Calculated properties

1. platinum silicide (Pt2Si) (space group I4/mmm), (100) surface, 9.8 Å thick: PET-OMat-S (machine-learned potential) E_surf 1.45 J m⁻²
2. bridgmanite (MgSiO3) (space group Pnma), (001) surface, 9.5 Å film: rigid-ion Morse (force field) E_surf 1.93 J m⁻²
3. zinc indium telluride (Zn3In2Te6) (space group P3m1), germanium replacing indium (GeIn) (4-fold site), 1 out of 6: DFT (PBEsol) (remark: doubtful: it includes the strain energy of another functional's geometry) energy of substitution 0.94 eV
4. Ga2TeSe (space group P3m1), 2D sheet, 3 ML: PBE+D3(BJ) mean distance to the closest neighbouring atom 2.513 Å, geometric thickness (center to center of the outermost atoms) 21.04 Å, mean interlayer spacing ⟨d⟩ 8.072 Å
5. cubic BAs (space group F-43m): DFT (PBE) V/N 14.0 Å³ per atom; vs expt.: volume = 13.63 Å³/atom (diffraction)
6. PtPdGeSi (space group P21/m), Ga substituting for Ge, 1 in 8: DFT (PBE) (remark: doubtful: it includes the strain energy of another functional's geometry) energy of substitution -0.62 eV
7. InGa3Sb4 (space group P-43m): DFT (LDA) V/N 29.3 Å³ per atom
8. intermetallic MnFe2Ni2 (space group I4mm): MACE-MPA-0 (machine-learned potential) single-crystal elastic constant C44 121.0 GPa